## Ga1 In1 Se2 [P3m1, no. 156], 2D sheet, 1-layer
PBE+D3(BJ) results
remark: doubtful
CBM depth below vacuum: 4.24 eV

## L12 Fe3Ga (111), thickness t = 6.2 Å
GGA-PBEsol results
magnetic moment: 1.76 Bohr magnetons per atom

## demicheleite-(I) (BiSI)
MACE-MPA-0 (machine-learned potential) results
volume: 33.6 Å³/atom
experimental value: volume = 29.62 Å³/atom (diffraction)

## Sr3Ca5 [I4/mmm]
GGA-PBE results
density of states N(E) averaged over approximately EF ± 0.4 eV: 1.248 states/eV per atom
enthalpy of mixing ΔH_mix with respect to pure Fm-3m strontium and Fm-3m calcium: 18.13 meV per atom
maximum zone-centre vibrational frequency of the computational cell: 157.9 cm^-1

## Al2 La1 O6 Y1 [R32, no. 155], Al_La^{0} defect, calculated in a cell of 40 atoms
GGA-PBE results
calculated largest spacing between adjacent energy levels near the Fermi level: 4.325 eV
calculated energy of the lowest unoccupied state relative to the highest occupied state: 4.325 eV

## As2 Br2 Ti1 Zr1 [P2/m, no. 10], 2D sheet, 1-layer
LDA results
remark: doubtful: the k-mesh, or the interpolation on it, may be too coarse
density of states N(E) averaged over approximately EF ± 0.2 eV: 0.323 states/eV per atom

## Ti2AlN [P63/mmc], In substituting for Al, 1 in 8
GGA-PBEsol results
ΔE_sub: 0.38 eV

## B1 ZrN
LDA results
density of states N(E) averaged over approximately EF ± 0.2 eV: 0.334 states/eV per atom
mean Fermi speed: 10.19 10⁵ m/s

## BiRuO3 [R3c], neutral Ru-on-Bi antisite, 30-atom cell, from the pure elements
PET-OMAD-S (machine-learned potential) results
ΔEf: 2.17 eV

## Al2 P1 Sb1 [R3m, no. 160], P_Al^{0} defect (next to 3 P and 1 Sb), supercell size: 28 atoms, reference: pure elements
GGA-PBEsol results
ΔEf: 2.32 eV

## Ga2Te5 [I4/m]
GGA-PBEsol results
remark: doubtful
static dielectric constant κ: 25.5

## Al1 Ga1 Lu1 O6 Sc1 [R3, no. 146]
GGA-PBE results
remark: doubtful: the cell and its end members may not have kept one structure
E_mix (ref. Lu2GaAlO6 and Sc2GaAlO6, both R3): 2.907 meV per atom

## CuAu-ordered InGaSb2, V_Ga^{0} defect, calculated in a cell of 32 atoms
PBE+D3(BJ) results
remark: doubtful
total spin moment ms of the cell: 0.013 μ_B
largest local magnetic moment (spin contribution): 0.002 μ_B

## Bi1 Sb1 Te3 [C2/m, no. 12], 2D sheet, 2L
PBE0@PBE results
CBM depth below vacuum: 3.97 eV

## Mo3 Re1 S8 [Pmm2, no. 25], Se_S defect (site 4 of 4), 1 of 16 replaced
PBE+D3(BJ) results
density of states N(E) averaged over approximately EF ± 0.4 eV: 0.212 states/eV per atom

## N2 Na3 O6 P1 (010) [Imm2, no. 44], thickness t = 15.7 Å
HSE06@PBE results
calculated lowest direct bandgap: 4.163 eV

## 1T-PtTe2
r2SCAN+D3(BJ) results
lattice parameter along the a axis: 4.039 Å
c-axis length: 5.268 Å
crystallographic density Dx: 10.05 g cm⁻³
mean nearest-neighbor separation: 2.700 Å
Te–neighbour distance averaged over the 3 closest atoms: 2.700 Å
experimental value: a = 4.01, c = 5.2 Å (CdI2 type (C6)), density = 10.16 g/cm³ (moncheite)

## β-Sn3N4 (0001), thickness t = 8.6 Å
HSE results
calculated Eg: 0.99 eV
experimental value: bulk Sn3N4 (γ, spinel, Fd-3m): band gap = 1.55 eV

## Co1 Ni1 Si2 [Pmn21, no. 31]
MACE-MPA-0 (machine-learned potential) results
volume: 11.8 Å³/atom

## Cu3 Sn1 (0001) [P63/mmc, no. 194], thickness t = 8.6 Å
GGA-PBE results
mean nearest-neighbor separation: 2.641 Å
geometric slab thickness excluding atomic radii: 6.838 Å
closest atom–atom distance: 2.585 Å

## InGaN2 [I-42d], (110) surface, 5.1 Å film
GGA-PBEsol results
remark: doubtful: it includes the strain energy of another functional's geometry
E_surf: 1.70 J/m^2

## ZrTiN [Pmn21], neutral Ti-on-Zr antisite, 24-atom cell
LDA results
density of states N(E) averaged over approximately EF ± 0.4 eV: 0.569 states/eV per atom

## Ga5 Pd1 [I4/mcm, no. 140], In_Pd defect, 1 of 4 replaced
GGA-PBEsol results
remark: doubtful
ΔE_sub: 2.83 eV

## Ga1 In1 S2 [R3m, no. 160], 2D sheet, 3L
HSE results
remark: doubtful
CBM depth below vacuum: 3.83 eV